{"formula": "Sr3PbSn2O9", "sg": "P-3m1", "case": "at a pressure of 8 GPa", "xc": "GGA-PBEsol", "atomic volume [Å3/atom]": 13.3}
{"formula": "MgZn3S3Te", "sg": "P3m1", "case": "sheared by +6.75% between the [0001] and [1-100] axes", "xc": "GGA-PBEsol", "directional harmonic mean hole mass ⟨1/mh*⟩⁻¹ [m0]": 0.294, "ΔE vs. the undeformed cell [meV atom⁻¹]": 5.146, "shear stress [GPa]": 0.919}
{"formula": "AgH4WNO4", "sg": "I-4", "xc": "PET-OMAD-S+D3(BJ) (machine-learned potential)", "minimum optical phonon frequency ω_min at the Γ point (imaginary modes negative) [cm-1]": -163.8}
{"formula": "SrNiO3", "sg": "P6_3mc", "case": "under biaxial strain of -2.25% in the (11-20) plane, other dimensions fixed", "xc": "WC", "remark": "doubtful", "electron band mass [m0]": 1.25}
{"formula": "VTi5C6", "sg": "C2/m", "xc": "r2SCAN meta-GGA", "near-Fermi-level density of states (DOS, window half-width ≈ 0.4 eV) [states/eV per atom]": 0.238}
{"formula": "CuV3O8", "sg": "C2/m", "case": "-0.5% biaxial strain in the (010) plane", "xc": "r2SCAN meta-GGA", "remark": "doubtful", "ΔE vs. the undeformed cell [meV atom⁻¹]": 12.50}
{"formula": "NiCo2Ga3", "sg": "P4/mmm", "xc": "GGA-PBEsol", "optical reflectance for 589 nm light [%]": 47.18, "refractive index at 589 nm": 2.491, "optical extinction coefficient at a wavelength of 589 nm": 2.584, "refractive index at 193 nm": 2.067, "optical extinction coefficient at a wavelength of 193 nm": 3.020}
{"formula": "Pt4S", "sg": "P-42_1c", "case": "at a pressure of 5 GPa", "xc": "SCAN", "near-Fermi-level density of states (DOS, window half-width ≈ 0.2 eV) [states/eV per atom]": 0.460}
{"formula": "WRu3", "sg": "Imm2", "case": "uniaxially strained by -4.5% along [001], zero transverse strain", "xc": "PET-OMAD-S (machine-learned potential)", "ΔE vs. the undeformed cell [meV atom⁻¹]": 48.18, "longitudinal stress in uniaxial tension (+) or compression (−) [GPa]": -26.70}
{"formula": "Bi2O2S", "sg": "Pnnm", "case": "+0.5% (100) biaxial strain", "xc": "GGA-PBEsol", "remark": "doubtful", "directional harmonic mean hole mass ⟨1/mh*⟩⁻¹ [m0]": 0.822}
{"formula": "CrIr", "sg": "P4/mmm", "case": "in the VIr lattice", "xc": "GAM", "near-Fermi-level density of states (DOS, window half-width ≈ 0.2 eV) [states/eV per atom]": 1.166, "mean carrier speed at the Fermi energy [10⁵ m/s]": 4.343, "spin polarization ratio near the Fermi energy [%]": 23.60, "Hill-averaged shear modulus GH [GPa]": 129.6, "Hill Young's modulus EH [GPa]": 289.1, "elastic tensor component C11 [GPa]": 343.1}
{"formula": "Cr3W6Re2", "sg": "C2/m", "xc": "PET-OMat-S (machine-learned potential)", "bulk modulus K [GPa]": 274}
{"formula": "ZrMo2C2", "sg": "Immm", "xc": "HSE06 hybrid DFT", "theoretical band gap Eg [eV]": 0.00}
{"formula": "CrRu2MgZn", "sg": "Pmmn", "case": "under biaxial strain of +2.25% in the (100) plane, other dimensions fixed", "xc": "HSEsol", "near-Fermi-level density of states (DOS, window half-width ≈ 0.4 eV) [states/eV per atom]": 0.307, "ΔE vs. the undeformed cell [meV atom⁻¹]": 11.91, "average in-plane stress (tensile positive) [GPa]": 6.036}
{"formula": "Cd6SiO8", "sg": "Fm-3m", "case": "at a pressure of 2 GPa", "xc": "GW (G0W0 from r²SCAN)", "theoretical band gap Eg [eV]": 1.12}
{"formula": "orthorhombic inverse perovskite Ca3SiO", "sg": "Pnma", "case": "uniaxially strained by -2.25% along [100], zero transverse strain", "xc": "r2SCAN meta-GGA", "theoretical smallest direct gap [eV]": 0.262, "observed": "unstrained Ca3SiO (Pnma): band gap 0.87 eV (powder, diffuse reflectance)"}
{"formula": "SnSi5C6", "sg": "R3", "case": "-2% axial strain in the [0001] direction", "xc": "GGA-PBEsol", "theoretical smallest direct gap [eV]": 2.679}
{"formula": "Ag8SF6", "sg": "R-3", "xc": "SCAN", "remark": "doubtful: it includes the strain energy of another functional's geometry", "E_f [eV atom⁻¹]": -0.95}
{"formula": "ScInAlN3", "sg": "P3m1", "case": "-2.4% uniaxial strain along [0001]", "xc": "GGA-PBEsol", "electron band mass [m0]": 0.26}
{"formula": "CH3SiNO", "sg": "Pnma", "xc": "HSE06+BSE", "lowest direct exciton binding energy [eV]": 2.703, "lowest bright exciton energy [eV]": 5.669, "n_BSE(589 nm)": 1.704}
{"formula": "FeRuAu2O8", "sg": "I-4", "xc": "N12", "near-Fermi-level density of states (DOS, window half-width ≈ 0.4 eV) [states/eV per atom]": 0.418, "spin polarization ratio near the Fermi energy [%]": 18.10, "largest local spin magnetic moment μ_spin [Bohr magnetons]": 0.760}
{"formula": "BaSr3O3", "sg": "Imm2", "case": "+0.5% (001) biaxial strain", "xc": "r2SCAN meta-GGA", "directional harmonic mean hole mass ⟨1/mh*⟩⁻¹ [m0]": 0.589, "ΔE vs. the undeformed cell [meV atom⁻¹]": 0.102, "average in-plane stress (tensile positive) [GPa]": 0.152}
{"formula": "Al4ZrTi2O12", "sg": "R-3", "case": "+3% axial strain in the [11-20] direction", "xc": "HSE06 hybrid DFT", "theoretical smallest direct gap [eV]": 4.826}
{"formula": "MgTiCdGa", "sg": "Pmmm", "case": "-1% (010) biaxial strain", "xc": "DFT-LDA", "atomic volume [Å3/atom]": 16.7}
{"formula": "Ti2CrIr2NiAl2", "sg": "P-4m2", "case": "in the Ti2CrIr2NiGa2 lattice", "xc": "BEEF-vdW", "net magnetic moment μ [μ_B/atom]": 0.14}
{"formula": "HfNbCGe", "sg": "P-3m1", "xc": "r2SCAN meta-GGA", "atomic volume [Å3/atom]": 15.0}
{"formula": "AuCu2GaS4", "sg": "I-42m", "case": "+2% (001) biaxial strain", "xc": "GGA-PBEsol", "optical reflectance for 589 nm light [%]": 5.923, "refractive index at 589 nm": 1.588, "optical extinction coefficient at a wavelength of 589 nm": 0.232, "refractive index at 193 nm": 2.203, "optical extinction coefficient at a wavelength of 193 nm": 1.437}
{"formula": "BeCd5Te6", "sg": "P3m1", "xc": "GGA-PBEsol", "directional harmonic mean hole mass ⟨1/mh*⟩⁻¹ [m0]": 0.211}
{"formula": "CSe", "sg": "Pnma", "xc": "rev-vdW-DF2", "atomic volume [Å3/atom]": 25.7}
{"formula": "L12-ordered Fe3Pt", "case": "↑↑ spin arrangement", "xc": "GGA-PBEsol", "net magnetic moment μ [μ_B/atom]": 2.03, "observed": "Fe3Pt (Cu3Au (L1_2) type, ordered, Pm-3m): saturation moment per atom 2.2 μB (extrapolated to 0 K, magnetization)"}
{"formula": "Fe3Co3Ni2", "sg": "Fmmm", "xc": "GGA-PBEsol", "E_f [eV atom⁻¹]": -0.01}
{"formula": "C16H8Br2As2O2", "sg": "P2_1/c", "xc": "TASK", "remark": "doubtful: the cells may differ in a second way, such as a distortion that only some of them made, so their differences needn't come from the stated change", "theoretical smallest direct gap [eV]": 1.028}